DFT results

| crystal | symmetry | theory | result | experiment |
|---|---|---|---|---|
| LaPt | Cmcm | r2SCAN meta-GGA | mass per unit volume 10.97 g/cm^3; mean nearest-neighbour (NN) spacing 3.044 angstrom; unit cell dimension a 3.994 angstrom; lattice parameter b 11.15 angstrom; unit-cell parameter c 4.541 angstrom; mean Pt-site bond distance (CN = 9) 3.095 angstrom | a = 3.974, b = 11.037, c = 4.558 Å (on the paper's own axes) |
| WCoNiPdSi$_{8}$ | R3m | DFT (PBE) | mass per unit volume 6.006 g/cm^3; mean nearest-neighbour (NN) spacing 2.375 angstrom; unit cell dimension a 3.788 angstrom; unit-cell parameter c 42.22 angstrom; mean W-site bond distance (CN = 8) 2.582 angstrom | - |
| BiRuO$_{3}$ | R3m | DFT (PBE) | mass per unit volume 8.841 g/cm^3; mean nearest-neighbour (NN) spacing 2.067 angstrom; unit cell dimension a 5.781 angstrom; unit-cell parameter c 6.969 angstrom; mean Ru-site bond distance (CN = 6) 2.053 angstrom | - |
| WHfTe$_{4}$ | P3m1 | rev-vdW-DF2 | mass per unit volume 8.754 g/cm^3; mean nearest-neighbour (NN) spacing 2.811 angstrom; unit cell dimension a 3.734 angstrom; unit-cell parameter c 13.71 angstrom; mean Te-site bond distance (CN = 3) 2.811 angstrom | - |
| quicklime | - | DFT (PBE) | mass per unit volume 3.287 g/cm^3; mean nearest-neighbour (NN) spacing 2.420 angstrom; unit cell dimension a 4.839 angstrom; mean O-site bond distance (CN = 6) 2.420 angstrom | density = 3.346 g/cm³ (lime, from cell volume), a = 4.8 Å (cF8) |
| WVSTe$_{3}$ | P3m1 | rVV10 | mass per unit volume 7.408 g/cm^3; mean nearest-neighbour (NN) spacing 2.646 angstrom; unit cell dimension a 3.507 angstrom; unit-cell parameter c 13.67 angstrom; mean V-site bond distance (CN = 6) 2.708 angstrom | - |
| BeCu$_{2}$ | Fd$\bar{3}$m | DFT (PBEsol) | mass per unit volume 6.430 g/cm^3; mean nearest-neighbour (NN) spacing 2.450 angstrom; unit cell dimension a 6.551 angstrom; mean Be-site bond distance (CN = 16) 2.746 angstrom | - |
| PtPb$_{4}$ | Ccce | DFT (PBEsol) | mass per unit volume 12.69 g/cm^3; mean nearest-neighbour (NN) spacing 2.868 angstrom; unit cell dimension a 6.676 angstrom; lattice parameter b 12.04 angstrom; unit-cell parameter c 6.667 angstrom; mean Pb-site bond distance (CN = 4) 3.057 angstrom | - |
| CoRuSi$_{2}$Ge$_{2}$ | R$\bar{3}$m | DFT (PBEsol) | mass per unit volume 6.891 g/cm^3; mean nearest-neighbour (NN) spacing 2.349 angstrom; unit cell dimension a 3.797 angstrom; unit-cell parameter c 20.93 angstrom; mean Ru-site bond distance (CN = 8) 2.536 angstrom | - |
| Ta$_{5}$Al$_{2}$C$_{3}$ | R$\bar{3}$m | DFT (PBE) | mass per unit volume 11.94 g/cm^3; mean nearest-neighbour (NN) spacing 2.326 angstrom; unit cell dimension a 3.103 angstrom; unit-cell parameter c 49.80 angstrom; average distance from the Ta site to its first coordination shell 2.199 angstrom | - |
| ordered Ga$_{0.5}$Al$_{0.5}$Sb$_{0.5}$As$_{0.5}$ | R3m | r2SCAN meta-GGA | mass per unit volume 4.710 g/cm^3; mean nearest-neighbour (NN) spacing 2.513 angstrom; unit cell dimension a 4.177 angstrom; unit-cell parameter c 20.54 angstrom; mean Sb-site bond distance (CN = 4) 2.618 angstrom | - |
| Al$_{3}$PAs$_{2}$ | Cm | DFT (PBEsol) | mass per unit volume 3.284 g/cm^3; mean nearest-neighbour (NN) spacing 2.406 angstrom; unit cell dimension a 6.869 angstrom; lattice parameter b 11.90 angstrom; unit-cell parameter c 6.870 angstrom; cell angle beta (conventional cell) 109.5 deg | - |